Calculated properties

formula	symmetry	system	functional	average volume per atom [Å³ per atom]	experimental value
tetragonal BaTiO3	-	-1% biaxial strain parallel to (100)	DFT (r2SCAN)	12.8	unstrained BaTiO3 (P4mm): volume = 12.86 Å³/atom (diffraction)
monoclinic AgP2	P2_1/c	+2% biaxial strain parallel to (001)	PET-MAD-S 1.6 (machine-learned potential)	19.3	unstrained AgP2 (P21/c): volume = 18.76 Å³/atom (diffraction)
tetragonal TiNiSi2	P4/mmm	-3% biaxial strain parallel to (001)	DFT-PBE	12.4	-
tetragonal Ti2Ag	I4/mmm	-	optB88-vdW	17.1	-
fluorite-type SiO2	-	-	DFT-PBE	8.0	SiO2 (P3221): volume = 12.57 Å³/atom (diffraction)
cubic BaSnO3	-	-	MACE-MPA-0 (machine-learned potential)	14.6	volume = 13.87 Å³/atom (diffraction)
Be3MgO4	I-42m	-1.5% biaxial strain in the (100) plane	DFT (r2SCAN)	7.8	-
orthorhombic BaSrZr2O6	Cmcm	+0.8% biaxial strain parallel to (001)	MACE-MPA-0 (machine-learned potential)	15.1	-
monoclinic Ga3AlO6	Cm	-	GFN1-xTB (tight binding)	11.1	-
trigonal MgZn2O3	P3m1	+1.5% biaxial strain parallel to (0001)	PBE+D3(BJ)	12.2	-
cubic Li3Pb	Fm-3m	-	MACE-MPA-0 (machine-learned potential)	19.2	volume = 18.69 Å³/atom (diffraction)
Heusler MnCo2Ge	-	-	RPBE	12.1	-
orthorhombic PtNiGe2	Pmc2_1	+1.2% biaxial strain parallel to (001)	DFT-PBEsol	15.2	-
Sb4S3Te3	C2/m	+1% biaxial strain in the (001) plane	PBE+D3(BJ)	28.6	-
monoclinic NbCr2AlP4	Pm	6 GPa	PET-OMat-S (machine-learned potential)	14.2	-
MgB2SnO6	R-3	-	SevenNet-0 (machine-learned potential)	10.0	volume = 9.55 Å³/atom (diffraction)
calcite-type FeBO3	-	AFM, alternating (0001) planes	DFT-PBEsol	8.8	FeBO3 (R-3c): volume = 8.95 Å³/atom (diffraction)
cubic Sr2TiPbO6	Fm-3m	-	MACE-MPA-0 (machine-learned potential)	13.9	-
Ta4WZrC6	P3m1	-	DFT-PBEsol	11.1	-
trigonal PbSiGe2	P3m1	-2.4% [1-100] uniaxial strain	DFT-PBEsol	25.7	-
K2HgO2	I4/mmm	+1% uniaxial strain along [110]	DFT-PBEsol	21.3	unstrained K2HgO2 (I4/mmm): volume = 21.47 Å³/atom (diffraction)
trigonal Ga2AlP3	P3m1	-	DFT-PBEsol	20.2	-
B6N5Sb	P-6m2	-	r²SCAN+D3(BJ)	11.6	-
orthorhombic W2GeSi3	Cmmm	-	DFT (r2SCAN)	13.8	-